Crystal & Symmetry & Method & Result & lab value \\
\hline
LaSbSe & Pnma & r²SCAN & magnetic moment 0.00 μB per atom & - \\
CaNi2Al5 & Immm & r²SCAN & crystallographic density Dx 3.65 g/cc; E_hull (compound itself excluded from the hull) 24 meV per atom; E_coh 4.18 eV/atom; N(EF) 0.33 per eV per atom & - \\
SrMg11Pt(110) surface & No. 12 & r²SCAN & ΔE_ads of undissociated N2 at the r²SCAN level -0.77 eV & - \\
Bi2NiMnO6 & P21/c & r²SCAN+U & site magnetic moment (max.) 2.73 μB; net magnetization 0.50 T; energy change from FM to the most stable non-FM ordering 18 meV per magnetic atom & Bi2NiMnO6 (monoclinic rock-salt ordered double perovskite, C2): saturation moment per atom 0.41 μB (ceramic, 5 K, SQUID magnetometry) \\